Computed values

Within HSE, Ag2 Cs1 F7 in C2/c, No. 15 is found to have a theoretical energy gap of 3.05 eV.
Al1 Mn1 O6 Sb2 in P1, No. 1 was studied in HSE, where its theoretical energy gap equals 2.67 eV.
Within GGA-PBE, Eu5O5Br3 in P3m1 is found to have a theoretical energy gap of 0.00 eV.
Within HSE, ordered PdSe0.75S0.25 in P42/nmc, No. 137 is found to have a theoretical energy gap of 0.31 eV.
Fe1 Hf2 P2 in P63/mmc, No. 194 (nonmagnetic calculation) was studied in r²SCAN, where its theoretical energy gap equals 0.00 eV.
Within HSE, Ge1 I3 Li1 in P3m1, No. 156 is found to have a theoretical energy gap of 2.33 eV.
Within HSE, As1 Ba4 Li1 Se3 in P3m1, No. 156 is found to have a theoretical energy gap of 1.82 eV.
Within r²SCAN+rVV10, silver indium ditelluride (AgInTe2) in Ibam, No. 72 is found to have a theoretical energy gap of 0.44 eV. In experiments on AgInTe2 (I-42d), the band gap is 0.96 eV.
Within HSEsol, Hg3 K2 Te4 in C222, No. 21 is found to have a theoretical energy gap of 0.88 eV.
Al2TaO5F in Pmn21 was studied in HSE, where its theoretical energy gap equals 4.89 eV.
Al2 La1 Pd5 in I4/mmm, No. 139 was studied in GGA-PBE, where its theoretical energy gap equals 0.00 eV.
Within r²SCAN, Cu1 Fe1 S4 V1 in P-42c, No. 112 is found to have a theoretical energy gap of 0.25 eV.
Within r²SCAN, Ge1 Ni3 in I4/mmm, No. 139 is found to have a theoretical energy gap of 0.00 eV.
Within HSE, Rb3TbI6 in C2 (remark: 4f levels left out) is found to have a theoretical energy gap of 4.63 eV.
Within r²SCAN+rVV10, Tl4BaSnTe4 in P2/m is found to have a theoretical energy gap of 0.90 eV.
Within HSE, Ag2 Cu1 K3 P2 in C2/m, No. 12 is found to have a theoretical energy gap of 1.81 eV.
Si2I2Br3 in P-1 was studied in HSE, where its theoretical energy gap equals 3.18 eV.
Within HSE, Co1 Fe2 Se4 in I-4, No. 82 is found to have a theoretical energy gap of 1.42 eV.
Within HSE, Na2Zn3S4 in Ibam is found to have a theoretical energy gap of 3.25 eV.
Within GGA-PBEsol, Bi2Ru2O7 in Fd-3m is found to have a theoretical energy gap of 0.00 eV.
Within r²SCAN, K1 P3 Zn4 in P4/mmm, No. 123 is found to have a theoretical energy gap of 0.55 eV.
Within r²SCAN, B2 Cr3 Re1 in Fdd2, No. 43 (nonmagnetic calculation) is found to have a theoretical energy gap of 0.00 eV.
Within r²SCAN+rVV10, Cs3AuBr2 in Immm is found to have a theoretical energy gap of 3.50 eV.
Ca4 Mn1 O5 in R-3m, No. 166 was studied in r²SCAN+U, where its theoretical energy gap equals 3.24 eV.